Ni8CN in P4/mmm, spins ferromagnetic; DFT (PBE) (remark: doubtful); net magnetic moment μ 0.25 Bohr magnetons per atom
zinc-blende GaSb in F-43m, on the lattice of GaBi; DFT-LDA (remark: without LO-TO splitting); highest optical phonon frequency at Γ 194 cm⁻¹; vs observed: unstrained GaSb (zinc blende, F-43m): highest zone-centre phonon 225.6 cm⁻¹ (Raman scattering)
LiSn2As2 in R-3m, No. 166; PET-MAD-S 1.6 (machine-learned potential); wavenumber of the lowest-lying optical phonon at the Brillouin zone centre (negative if imaginary) 36.45 cm⁻¹
Al3GaP4 in P-43m; HSE06@PBE; calculated energy band gap 2.35 eV
Tm2Mn3Zn3Sn3 in Amm2, No. 38; DFT (PBE); ΔHf -0.08 eV/atom
Sr2SCl2 in Ibam; MACE-MPA-0 (machine-learned potential) (remark: without LO-TO splitting); highest optical phonon frequency at Γ 274 cm⁻¹
aluminum chloride in C2/m, No. 12, +1% (001) biaxial strain; PBE+D3(BJ); strain energy Es 0.940 meV/atom; avg. in-plane stress (+ = tension) 0.924 GPa
PbCaFeNbO6 in F-43m; DFT (PBE); volume 12.2 Å^3/atom
indium phosphide in R-3m, No. 166; PET-OMat-S+D3(BJ) (machine-learned potential); incompressibility 58 GPa; vs observed: InP (cubic, F-43m): bulk modulus 71 GPa
cadmium in R-3m, No. 166; r2SCAN+D3(BJ); calculated energy band gap 0.00 eV; vs observed: Cd (P63/mmc): band gap 0 eV (a metal, no gap)
AuAg7InSn in Pm, No. 6, ε_[001] = +1.6%, uniaxial; DFT (PBEsol); density of states N(E) averaged over approximately EF ± 0.2 eV 0.322 states/eV per atom; strain energy Es 1.250 meV/atom; uniaxial tensile stress (negative in compression) 1.274 GPa
MoCrSe6 in Pm, at 1.5 GPa; DFT-LDA; calculated energy band gap 0.00 eV
cobalt in Fm-3m, No. 225; DFT (PBEsol); elastic stiffness constant C12 198.4 GPa; elastic stiffness constant C44 167.3 GPa; largest single-site spin moment (m_max) 1.704 Bohr magnetons; Voigt-Reuss-Hill Poisson ratio ν_VRH 0.292; polycrystalline longitudinal sound velocity 6.603 km/s; polycrystalline transverse sound velocity 3.580 km/s; vs observed: C12 160 GPa (298 K), C44 92 GPa (298 K), Poisson's ratio 0.337 (β (fcc), 298 K); Co (P63/mmc): transverse speed of sound 3000 m/s, or 3 km/s; Co (cubic close-packed (fcc), nanocrystalline, Fm-3m): ordered moment 1.8 μB (film, 21.6 nm, for Co, 300 K, SQUID magnetometry); Co (hcp, P63/mmc): longitudinal speed of sound 5798 m/s (polycrystal)
Ce2Cl3Br3 in Pm, No. 6; PBE+D3; net magnetic moment μ 0.25 Bohr magnetons per atom
CuNbO3 in R-3c, No. 167; DFT (PBE); unit-cell parameter a 5.213 Å; c-axis length 14.35 Å; mass density 6.032 g/cm3; mean nearest-neighbour distance 2.006 Å; min. NN distance for Cu 2.004 Å
Sc6YN7 in Immm, No. 71; SevenNet-0+D3(BJ) (machine-learned potential); wavenumber of the lowest-lying optical phonon at the Brillouin zone centre (negative if imaginary) 122.3 cm⁻¹
Au2CuInSn4 in Pmn21, at 0.5 GPa; DFT (PBE); calculated energy band gap 0.00 eV
Bi4SeS5 in P21/m, No. 11; r2SCAN meta-GGA; electron effective mass m* 0.38 m_e
MgZn in P63/mmc, No. 194, -2% (0001) biaxial strain; DFT (PBEsol); calculated energy band gap 0.00 eV; vs observed: unstrained MgZn (phase not stated): band gap 0 eV (metallic, no gap)
o-zirconium ruthenium phosphide, ε_[001] = -0.5%, uniaxial; r2SCAN meta-GGA; density of states N(E) averaged over approximately EF ± 0.4 eV 0.509 states/eV per atom; strain energy Es 0.314 meV/atom; uniaxial tensile stress (negative in compression) -1.448 GPa
wurtzite gallium nitride in P63mc, No. 186; DFT (PBE); incompressibility 171 GPa; vs observed: bulk modulus 210 GPa (isotropic average of measured elastic constants)
H2MnO2, nanosheet, +2% equibiaxial in-plane strain; DFT (PBEsol) (remark: doubtful); wavenumber of the lowest-lying optical phonon at the Brillouin zone centre (negative if imaginary) 200.5 cm⁻¹
InGaTe2, nanosheet; DFT-LDA (remark: doubtful); electron effective mass m* 0.28 m_e
Sn4SSe5Te2 in P3m1, No. 156; PBE+D3(BJ); mass density 6.080 g/cm3; mean nearest-neighbour distance 2.760 Å; unit-cell parameter a 3.862 Å; c-axis length 24.46 Å; average distance from the Sn site to its 6 nearest neighbors 2.779 Å
BaCaHf2O6 in P4/mmm, No. 123, under an applied pressure of 5 GPa; DFT-LDA; calculated energy band gap 3.56 eV
Ba2Pd4PAs3 in P4mm, No. 99; PW91; calculated energy band gap 0.00 eV
HfNb2N3 in C2/m; SevenNet-l3i5 (machine-learned potential); polycrystalline shear modulus in the Voigt-Reuss-Hill approximation 87.18 GPa; VRH-averaged elastic modulus E 235.5 GPa; Voigt-Reuss-Hill Poisson ratio ν_VRH 0.351; polycrystalline longitudinal sound velocity 6.172 km/s; polycrystalline transverse sound velocity 2.959 km/s; Debye temperature derived from elastic moduli 441.5 K
HfZr3O8 in Pmm2, +2% biaxial strain in the (001) plane; DFT (PBE); largest Zr–ligand distance in the first coordination shell 2.102 Å; strain perpendicular to the (001) plane -0.741 %
ScGaAlN3 in Imm2, No. 44, (001) in-plane biaxial strain of +2%, no out-of-plane cell relaxation; DFT (PBE) (remark: without LO-TO splitting); highest optical phonon frequency at Γ 591 cm⁻¹
indium monosulfide in Pnnm, No. 58; HSE06+D3(BJ) (remark: doubtful: the result may owe much to the strain of another method's geometry); calculated energy band gap 2.23 eV; vs observed: band gap 2.07 eV (β, orthorhombic, indirect)
MoO3-II in P21/m, +1% uniaxial strain along [010]; GW (G0W0 from PBEsol); calculated lowest direct bandgap 3.953 eV; vs observed: MoO3 (orthorhombic alpha-MoO3, Pnma): smallest direct gap 3.2 eV (nanostructure, diffuse reflectance spectroscopy)
TaNb2N3 in P-6m2; DFT-LDA; density of states N(E) averaged over approximately EF ± 0.2 eV 0.097 states/eV per atom